First-principles data

Calculations on CuTiZr2 [P42/mmc] with HSE yield a theoretical band gap Eg of 0.0 eV. Calculations on Ni10MoV [P-1] with HSE yield a theoretical band gap Eg of 0.0 eV. Calculations on SnZnCa2N [P4/mmm] (in the unit cell of Ca2MgSnN) with HSE yield a theoretical band gap Eg of 0.0 eV. With DD-r²SCANH, we obtain for chalcostibite copper antimony disulphide (+3% [100] uniaxial strain) a theoretical band gap Eg of 1.4 eV. Experimentally, CuSbS2 (Pnma) has an optical gap of 1.4 eV (taken as an indirect edge, at an unstated temperature, by diffuse reflectance, on a powder).